{"compound": "YNi2Cu4", "space_group": "I4/mmm", "method": "GGA-PBEsol", "elastic modulus C33 [GPa]": 270.0, "elastic modulus C44 [GPa]": 50.33, "isotropic Poisson ratio (VRH)": 0.337, "v_L (polycrystal) [km/s]": 5.118, "shear sound speed (polycrystalline) [km/s]": 2.538, "θ_D^el [K]": 359.9}
{"compound": "LiTl2GaF6", "space_group": "P-3m1", "method": "r²SCAN", "average high-frequency dielectric constant": 2.796, "long-wavelength refractive index n_∞ averaged over polarisation directions": 1.672, "refractive index difference n_e − n_o": -0.043}
{"compound": "NiB", "space_group": "Cmcm", "observed": "a = 2.93 Å (oC8, on the paper's own axes), density 7.13 g/cm³ (CrB type)", "method": "r²SCAN", "lattice parameter a [Å]": 2.920, "b [Å]": 7.307, "c-axis lattice parameter [Å]": 2.962, "calculated density [g/cc]": 7.306, "average distance from each atom to its closest neighbor [Å]": 1.934, "d_min(B–first shell) [Å]": 1.783}
{"compound": "zinc-blende BeSe", "observed": "band gap 4.3 eV (adamantine, 300 K)", "method": "r²SCANh", "calculated E_g [eV]": 3.65}
{"compound": "Ti2N", "space_group": "P-3m1", "system": "on the lattice of Hf2N", "method": "HSE12s", "N(E) within ~0.2 eV of E_F [states/eV per atom]": 0.588, "average v_F [10⁵ m/s]": 3.241}
{"compound": "Mg3Hf2Zr4In3", "space_group": "P-1", "method": "r²SCAN", "remark": "doubtful: the k-mesh, or the interpolation on it, may be too coarse", "average distance from each atom to its closest neighbor [Å]": 3.098, "lattice parameter a [Å]": 6.246, "b [Å]": 6.266}
{"compound": "LiZrPtGa", "space_group": "F-43m", "method": "DD-PBE0", "calculated min. direct gap [eV]": 2.002}
{"compound": "Ti2Te", "space_group": "P6_3/mmc", "method": "AM05", "N(E) within ~0.2 eV of E_F [states/eV per atom]": 0.721}
{"compound": "K3Ta2AsO9", "space_group": "P-3m1", "method": "r²SCAN+D3(BJ)-ATM", "remark": "without LO-TO splitting", "ω_max(Γ) [1/cm]": 911}
{"compound": "MgO2", "space_group": "Pa-3", "system": "+1.5% uniaxial strain along [001]", "observed": "MgO2 (Pa-3): optical gap 4.41 eV (nanostructure, UV-Vis absorption)", "method": "DD-r²SCANH", "calculated min. direct gap [eV]": 9.037}
{"compound": "KBaBi", "space_group": "F-43m", "system": "on the lattice of KBaSb", "method": "r²SCAN", "calculated min. direct gap [eV]": 1.531}
{"compound": "Sc3GaSe4Te2", "space_group": "C2", "method": "HSE", "remark": "doubtful: it includes the strain energy of another functional's geometry", "ΔE_f [eV per atom]": -1.36}
{"compound": "famatinite-type In0.25Ga0.75N", "method": "r²SCAN+D3(BJ)", "remark": "without LO-TO splitting", "ω_max(Γ) [1/cm]": 671}
{"compound": "SnZn4Se2Te3", "space_group": "R3m", "method": "r²SCAN", "remark": "doubtful: it relaxed to a cell whose proportions differ from the given one's by over 8%", "average volume per atom [Å3/atom]": 29.4}
{"compound": "ordered In0.8Ga0.2As", "space_group": "I-4", "method": "GGA-PBEsol", "softest optical mode frequency at q = 0 (negative if unstable) [1/cm]": 60.12}
{"compound": "Li2LaAlO4", "space_group": "I-42m", "method": "HSE", "calculated E_g [eV]": 6.61}
{"compound": "HfZr5N6", "space_group": "P4/mmm", "method": "GGA-PBEsol", "remark": "without LO-TO splitting", "ω_max(Γ) [1/cm]": 522}
{"compound": "RuPtO4", "space_group": "Cmmm", "method": "HSE", "average volume per atom [Å3/atom]": 10.5}
{"compound": "Na2AlGaSe4", "space_group": "I-4", "method": "DFT-LDA", "remark": "doubtful: it includes the strain energy of another functional's geometry", "ΔE_f [eV per atom]": -0.91}
{"compound": "RuSn", "space_group": "Pm-3m", "system": "in the unit cell of RuAl", "method": "HSE", "calculated E_g [eV]": 0.00}
{"compound": "AgCu3", "space_group": "Cmmm", "method": "GGA-PBEsol", "electron-phonon coupling constant λ": 0.148, "mean free path l_e of conduction electrons at 300 K [nm]": 33.98}
{"compound": "WCu4Al3", "space_group": "P4/mmm", "method": "EAM (force field)", "Hill-averaged shear modulus G_H [GPa]": 31.86, "Young's modulus (Voigt–Reuss–Hill average) [GPa]": 87.13, "elastic modulus C11 [GPa]": 162.4, "elastic modulus C12 [GPa]": 89.21, "elastic modulus C13 [GPa]": 103.7, "elastic modulus C33 [GPa]": 105.1}
{"compound": "Hg2Zn3S2Te3", "space_group": "R3m", "system": "-1% equibiaxial strain in (10-10)", "method": "PET-OMat-S (machine-learned potential)", "elastic strain energy [meV atom⁻¹]": 1.446, "average in-plane normal stress (+ tensile, − compressive) [GPa]": -0.794}
{"compound": "Cu3In", "space_group": "Pm-3m", "system": "in the unit cell of Ag3In", "method": "DFT-LDA", "calculated E_g [eV]": 0.00}